DFT results

formula & space group & case & functional & remark & result & expt. \\
\hline
BeCd₂MgSe₄ & Pmm2 & - & DFT-PBEsol & - & ρ 4.867 g cm⁻³; ⟨d_NN⟩ 2.417 Å; unit-cell parameter a 4.066 Å; b lattice parameter 8.247 Å; cell length c 5.841 Å; average of the 4 shortest interatomic distances from the Mg site 2.567 Å & - \\
ordered MgS₀.₃₇₅Se₀.₆₂₅ & R3m & - & DFT-PBEsol & - & atomic volume 25 A^3/atom & - \\
Pb2SSe & Amm2 & - & rSCAN & doubtful & CBM effective mass 0.17 m_e & - \\
L12 ScIn₃ & - & -2.4% uniaxial strain along [111] & DFT-PBEsol & doubtful & Fermi velocity averaged over the Fermi surface 5.692 10⁵ m/s & - \\
cubic gallium(III) phosphide & - & - & HSE06@PBE & - & calculated direct gap E_g,dir 2.712 eV & smallest direct gap 2.76 eV (E0 transition) \\
LaBiAl₂O₆ & R32 & - & DFT-PBEsol & - & calculated bandgap 2.6 eV & - \\
HfSn₃S₇Se & P3m1 & - & PBE+D3(BJ) & - & hole effective mass (harmonic mean over directions) 0.309 m_e & - \\
KLaSn₂O₆ & P4/mmm & - & DFT-PBEsol & - & atomic volume 13 A^3/atom & - \\
HfGeSi₄N₈ & R3m & - & optB88-vdW & - & calculated direct gap E_g,dir 1.728 eV & - \\
ordered CdSe₀.₅Te₀.₅ & P-4m2 & - & PET-OMat-S (machine-learned potential) & - & polycrystalline shear modulus in the Voigt-Reuss-Hill approximation 14.18 GPa; E_Hill 38.00 GPa; elastic stiffness constant C11 63.56 GPa; elastic stiffness constant C12 21.93 GPa; elastic stiffness constant C13 33.74 GPa; elastic stiffness constant C33 50.17 GPa & - \\
GaAlTeO₆ & P-42₁m & - & DFT-PBE & - & unit-cell parameter a 4.567 Å; cell length c 8.974 Å; ρ 5.682 g cm⁻³; ⟨d_NN⟩ 1.933 Å & - \\
PbAl2HfO6 & I-42m & at 10 GPa & DFT-HSE06 & - & calculated bandgap 3.4 eV & - \\
demicheleite-(Cl) (bismuth sulfide chloride) & Pnma & at 3 GPa & PBE+D3(BJ) & - & atomic volume 23 A^3/atom & BiSCl (Pnma) at ambient pressure: volume 25.33 Å³/atom (diffraction) \\
K2WCl6 & Fm-3m & - & PET-OMAD-S (machine-learned potential) & - & enthalpy of formation -1.4 eV per atom & formation enthalpy -1380 kJ/mol, or -1.589 eV/atom (single crystal, 298 K) \\
ordered Cd₀.₅Zn₀.₅S & P3m1 & -0.75% uniaxial strain along [1-100] & DFT-PBE & doubtful & orientationally averaged electronic relative permittivity ε_r,∞ 6.036; directionally averaged long-wavelength refractive index 2.457 & - \\
ordered In₀.₅Ga₀.₅Te & P-6m2 & - & r²SCAN+rVV10 & - & atomic volume 33 A^3/atom & - \\